Simulation summary

| Formula | Space group | Case | experiment | Functional | Computed bandgap [eV] |
|---|---|---|---|---|---|
| VPdGa₂ | P4/mmm, #123 | - | - | r2SCAN-L | 0.00 |
| ZrNbZn₆ | P4/mmm, #123 | - | - | HSE06 | 0.00 |
| AgPdCuSn | I-4m2, #119 | - | - | PBEsol | 0.00 |
| Y₄AsBiSb₂ | Cmmm, #65 | (001)-plane biaxial strain: -3.6%, cell clamped out of plane | - | HSE06 | 0.00 |
| TaMo₂N | Cmmm, #65 | - | - | HSE06 | 0.00 |
| TiSi₃C₄ | P3m1, #156 | under 5 GPa | - | GLLB-SC | 1.76 |
| YTeBr | P4/nmm | on the lattice of YTeCl | - | PBEsol | 0.29 |
| Ag₂Ga₂GeO₆ | C2/m, #12 | under 9 GPa | - | PBEsol | 1.11 |
| In₅N₄ | R-3m, #166 | fixed Sc₅N₄ cell | - | LDA | 0.00 |
| Cs₂PbBr₄ | C2/m, #12 | ε_biax = -1% in the (010) plane | - | DD-RSH-CAM | 4.86 |
| LiThNSe | R-3m | +4.5% shear strain between [11-20] and [1-100] | - | PBE0-1/3 | 4.06 |
| V₂SiMoC₄ | P3m1, #156 | ε_biax = -1.5% in the (0001) plane | - | SCAN | 0.00 |
| Tl₄SbBi₃ | P-43m, #215 | fixed In₄SbBi₃ cell | - | HSE06 | 0.00 |
| ZnCu₃ | Fm-3m, #225 | - | - | MS-PBEl | 0.00 |
| Mg₂PbSe₂S | C2/m, #12 | - | - | HSE06 | 1.58 |
| Ga₃AlN₃P | R3m, #160 | ε_biax = +2% in the (0001) plane | - | HLE17 | 0.57 |
| Zn₂CdO₃ | Cmc2₁, #36 | - | - | r2SCAN+rVV10 | 0.63 |
| NiCu₂Sn₂ | P-6m2, #187 | [1-100], [0001] shear strain component = +2.4% | - | MS-PBEl | 0.00 |
| LaBiO₂I₂ | P4mm, #99 | - | - | SCAN | 1.77 |
| ordered In₀.₇₅Al₀.₂₅As₀.₅Sb₀.₅ | Cmm2, #35 | - | - | HSE06 | 0.53 |
| BaAuAl6 | P4/mmm | - | - | HSE06 | 0.00 |
| TiOsIn₂ | F-43m, #216 | - | - | CAM-B3LYP | 2.25 |
| Lu₄N₂O₃ | C2/m, #12 | - | - | DSH+SOC | 3.92 |
| TaTe₄ (tantalum tetratelluride) | P4/mcc, #124 | +1.6% [001] uniaxial strain | unstrained TaTe4 (P4/mcc): band gap 0 eV (metallic, no gap) | HSE06 | 0.00 |
| HgSe (mercury(II) selenide) | P3₂21, #154 | -1.5% [1-100] uniaxial strain | unstrained HgSe (F-43m): band gap 0.0 eV (zero-gap material) | SCAN0 | 2.87 |
| Ti₂SiC MAX phase | - | - | - | HSE06 | 0.00 |
| RbYSe2 | R3m | on the lattice of KYSe2 | - | TPSS | 2.14 |
| Mg2Ga3AlO8 | R3m | -2.25% biaxial strain in the (0001) plane, other dimensions held | - | HSE06 | 5.34 |
| RbH₂I | Pmmn, #59 | - | - | r2SCAN | 4.90 |
| GaAl2BN4 | I-42m | -3% biaxial strain in the (001) plane, other dimensions held | - | HSE06 | 4.52 |
| ordered Hf₀.₅Zr₀.₅SeTe | C2/m, #12 | ε_biax = -1.6% in the (100) plane | - | HSE06+D3(BJ) | 0.00 |
| PtAg₅ | P-62m, #189 | - | - | HSE12s | 0.00 |